Calculated properties

Calculations on trigonal InGa2Al3N6 (P31m) with r²SCAN yield a V/N of 11.5 Å^3/atom. With r2SCAN+D3(BJ), we obtain for monoclinic WMoSe4 (Cm) an a-axis lattice constant of 13.15 Å, a lattice parameter b of 3.304 Å, a c lattice constant of 5.724 Å, a density ρ of 8.036 g/cm^3, a ⟨dNN⟩ of 2.526 Å and a mean interatomic distance between molybdenum and its 6 nearest neighbouring atoms of 2.529 Å. Calculations on a neutral Zn-on-Cu antisite in Ca3ZnCu2O6 (P2/m) (24-atom cell) with r²SCAN yield an average DOS within approximately ±0.4 eV of the Fermi level of 0.130 states/eV per atom. With GGA-PBEsol, we obtain for tetragonal LaAgOS(100) (P4/nmm) (t_film = 16.4 Å) a calculated Eg (direct) of 1.180 eV. Calculations on monoclinic Nb6C5 (C2/m) with GGA-PBEsol yield an a-axis lattice constant of 5.449 Å, a lattice parameter b of 9.416 Å, a c lattice constant of 5.435 Å and a cell angle beta (conventional cell) of 109.6 degrees. In experiments on it, a = 5.447, b = 9.435, c = 5.447 Å (diffraction, on the paper's own axes). With TPSS, we obtain for tetragonal MnFe4B2Si (I4/mcm) a calculated E_gap of 0.00 eV. Calculations on a two-dimensional structure of InSe with HSE yield a calculated E_gap of 2.53 eV. With r2SCAN0, we obtain for trigonal In6P3SbAs2 (P31m) a calculated widest band gap in the vicinity of the Fermi level of 1.716 eV and a calculated highest occupied to lowest unoccupied eigenvalue gap of 1.716 eV. With GGA-PBE, we obtain for Ge substituting for Al in wurtzite AlAs (P63mc) (1 in 18) a calculated widest band gap in the vicinity of the Fermi level of 0.575 eV and a calculated highest occupied to lowest unoccupied eigenvalue gap of 0.000 eV. As measured, undoped AlAs (phase not stated) has a band gap of 2.23 eV (indirect, Gamma-X). With GGA-PBEsol, we obtain for the (100) surface of Y2O2Te (I4/mmm) (7.8 Å film) an E_vac − E_VBM of 2.93 eV. With optB88-vdW, we obtain for a neutral C interstitial (C_i) in trigonal VTaNbC3 (P3m1) (24-atom host supercell, chemical potentials taken from the elemental phases) (remark: doubtful: it includes the strain energy of another functional's geometry) an E_f of 3.80 eV. Calculations on TaVTeSe7 (P1) with GGA-PBE yield an E_f of -0.42 eV atom⁻¹. With GGA-PBE, we obtain for B2 RuAl(110) (t_film = 8.4 Å) (remark: doubtful: it includes the strain energy of another functional's geometry) a surface formation energy of 2.21 J/m^2. Calculations on the (001) surface of Ga2Al2SiO8 (C2/m) (14.9 Å film) with DFT-LDA yield a conduction band minimum below the vacuum level of 5.31 eV. With LDA+U, we obtain for TiO2-II(001) (t_film = 4.9 Å) (remark: doubtful: it includes the strain energy of another functional's geometry) a surface formation energy of 1.60 J/m^2. Experiment gives TiO2 (rutile, P42/mnm) a mean surface energy of 2.2 J/m² (surface enthalpy). Calculations on bcc In(110) (t_film = 10.5 Å) with GGA-PBE (remark: doubtful: it includes the strain energy of another functional's geometry) yield a surface formation energy of 0.31 J/m^2. In the lab, In (phase not stated) shows a mean surface energy of 0.674 J/m² (high temperature, printed temperature unit doubtful).